First-principles data

DFT (PBEsol) run on TaW3MoN5 (space group P3m1), neutral Mo antisite on the W site (site 1 of 3), 40-atom cell, from the pure elements finished: energy of formation = -0.46 eV
BEEF-vdW run on Ga3S4 (space group I41/amd), neutral H in an interstitial position, 28-atom cell finished: density of states N(E) averaged over approximately E_F ± 0.4 eV = 0.230 states/eV per atom
DFT-LDA run on (001) YAu3Ga2 surface (space group C2/m), 12.7 Å film finished: density of states N(E) averaged over approximately E_F ± 0.2 eV = 0.457 states/eV per atom
hybrid DFT (HSE06) run on (100) RhCoP surface (space group P4/nmm), 8.7 Å film finished: density of states N(E) averaged over approximately E_F ± 0.2 eV = 0.485 states/eV per atom
hybrid DFT (HSE06) run on (101) PdAuIn4 surface (space group P4/mmm), 11.1 Å film finished: theoretical bandgap energy = 0.00 eV
SCAN+rVV10 run on palmierite-type Ba3Nb2O8, Ce atom occupying a Nb lattice site, 1 in 4 finished: total magnetization of the cell = 1 μ_B, largest single-site spin moment (m_max) = 0.226 μ_B
r²SCAN+D3(BJ)-ATM run on BeHgZn2Te4 (space group I-4), In atom occupying a Zn lattice site (site 2 of 2), 1 in 10 (remark: doubtful) finished: substitutional energy = 1.18 eV
hybrid DFT (HSE06) run on ordered Hf4.5Zr6.5TaN12 (space group P31m), close pair (remark: doubtful: it includes the strain energy of another functional's geometry) finished: binding energy E_b of the defect pair (negative for attraction) = 0.066 eV
DFT (r2SCAN) run on NiCu5Al2 (space group P4/mmm), neutral Al-site vacancy (next to 8 Cu and 4 Ni), 32-atom cell, from the pure elements finished: energy of formation = 2.65 eV
DFT (PBEsol) run on ZnIr2Sn2 (space group P-3m1), (10-11) surface, 12.4 Å film finished: work function φ = 4.64 eV
DFT (PBEsol) run on MgV4O10 (space group P-1), neutral O vacancy (site 3 of 5), 30-atom cell finished: density of states N(E) averaged over approximately E_F ± 0.4 eV = 0.342 states/eV per atom, spin polarization near E_F = 81.53 %, total magnetization of the cell = 6 μ_B, largest single-site spin moment (m_max) = 1.058 μ_B
DFT (r2SCAN) run on Mo2GaB (space group P63/mmc) finished: density of states N(E) averaged over approximately E_F ± 0.2 eV = 0.464 states/eV per atom
DFT (r2SCAN) run on Mn2AlSi, (100) thin film, about 8 Å thick (on the ordered crystal's own axes) finished: net magnetization = 1.45 μB/atom
DFT (r2SCAN) run on HfTi4NbN6 (space group P4/mmm), Zr atom occupying a Ti lattice site (site 2 of 2), 1 in 16 finished: density of states N(E) averaged over approximately E_F ± 0.4 eV = 0.403 states/eV per atom
hybrid DFT (HSE06) run on Pd5In6 (space group C2/m), neutral Pd vacancy (site 2 of 3), 33-atom cell, Pd-rich (remark: doubtful: it includes the strain energy of another functional's geometry) finished: energy of formation = 1.44 eV
DFT (PBEsol) run on TaV3CrRh (space group Pm) finished: theoretical bandgap energy = 0.00 eV
DFT-LDA run on (010) SrVO3 surface (space group P21/m), 7.9 Å film finished: theoretical bandgap energy = 0.18 eV
DFT (PBEsol) run on Rh7Ni (space group Fm-3m), Cu atom occupying a Ni lattice site, 1 in 4 finished: density of states N(E) averaged over approximately E_F ± 0.4 eV = 1.406 states/eV per atom, spin polarization near E_F = -2.98 %, total magnetization of the cell = 7.02 μ_B, largest single-site spin moment (m_max) = 0.840 μ_B
hybrid DFT (HSE06) run on (010) Mg2RhNiSb2 surface (space group Ibam), 12.4 Å film finished: work function φ = 3.98 eV
rev-vdW-DF2 run on (110) Au2Al surface (space group Fm-3m), 12.7 Å film (remark: doubtful) finished: density of states N(E) averaged over approximately E_F ± 0.2 eV = 0.439 states/eV per atom
DFT (r2SCAN) run on (100) LaPt surface (space group Cmcm), 7.9 Å film finished: density of states N(E) averaged over approximately E_F ± 0.2 eV = 0.766 states/eV per atom
PET-MAD-S 1.6+D3(BJ) (machine-learned potential) run on (100) HfSe surface (space group I41md), 10.6 Å film finished: surface energy σ = 1.64 J/m2
DFT (r2SCAN) run on Mg3Cd3S2Te4 (space group P1), Bi substituting for Te (site 3 of 4), 1 in 12 finished: cell parameter a = 4.377 Å, b lattice parameter = 8.925 Å, unit cell dimension c = 9.883 Å, ⟨d⟩ from the doped site to its 4 NNs = 2.840 Å, ΔV_atom/V_atom = 0.329 %
MACE-MPA-0+D3(BJ) (machine-learned potential) run on Mg2GeO4 (magnesium orthogermanate) (space group Fddd) finished: Hill shear modulus = 58.35 GPa, Hill Young's modulus E_H = 151.2 GPa, Poisson's ratio (Hill) = 0.296, speed of sound (longitudinal, polycrystalline) = 7.164 km/s, polycrystalline transverse sound velocity = 3.856 km/s, θ_D from the mean sound velocity = 572.9 K; vs expt.: Mg2GeO4 (Pnma): longitudinal speed of sound = 7.4 km/s (polycrystal, 98.3% dense, 293 K, ultrasonic); Mg2GeO4 (olivine structure, Pnma): transverse speed of sound = 4.22 km/s (polycrystal, bulk density 3.97 g/cm3); Mg2GeO4 (spinel, Fd-3m): shear modulus = 110 GPa (single crystal, 298 K)
DFT (PBEsol) run on Ni3Ag5Au4In4 (space group P-43m) finished: density of states N(E) averaged over approximately E_F ± 0.4 eV = 0.403 states/eV per atom
DFT (r2SCAN) run on CoNi2Al4 (space group R-3m), Fe substituting for Ni, 1 in 8 finished: cell parameter a = 4.005 Å, unit cell dimension c = 19.39 Å, ⟨d⟩ from the doped site to its 11 NNs = 2.519 Å, ΔV_atom/V_atom = 0.088 %
optB86b-vdW run on (10-10) Y3NiAl3Ge2 surface (space group P-62m), 11.9 Å film (remark: doubtful: it includes the strain energy of another functional's geometry) finished: surface energy σ = 1.32 J/m2
DFT (r2SCAN) run on Ti3SiO8 (space group P2/m), neutral O-site vacancy (site 2 of 4), 48-atom cell finished: average displacement of first-nearest-neighbor atoms away from the defect site = 0.252 Å, maximum host-atom displacement = 0.266 Å
DFT (r2SCAN) run on NbW2Mo8 (space group C2/m) finished: cell parameter a = 13.05 Å, b lattice parameter = 4.475 Å, unit cell dimension c = 6.897 Å, crystallographic density D_x = 11.68 g/cc, mean distance to the closest neighbouring atom = 2.720 Å, lattice angle β of the conventional cell = 120.0 deg
TM run on SrPt3Ga2 (space group P6/mmm) finished: density of states N(E) averaged over approximately E_F ± 0.4 eV = 0.291 states/eV per atom
SOGGA run on Hf2CSi (space group P63/mmc), neutral Hf-site vacancy, 32-atom cell, from the pure elements (remark: doubtful: it includes the strain energy of another functional's geometry) finished: energy of formation = 5.57 eV
AM05 run on MnTi2O4 (space group I41/amd) finished: density of states N(E) averaged over approximately E_F ± 0.4 eV = 0.545 states/eV per atom, spin polarization near E_F = -26.91 %, largest single-site spin moment (m_max) = 4.076 μ_B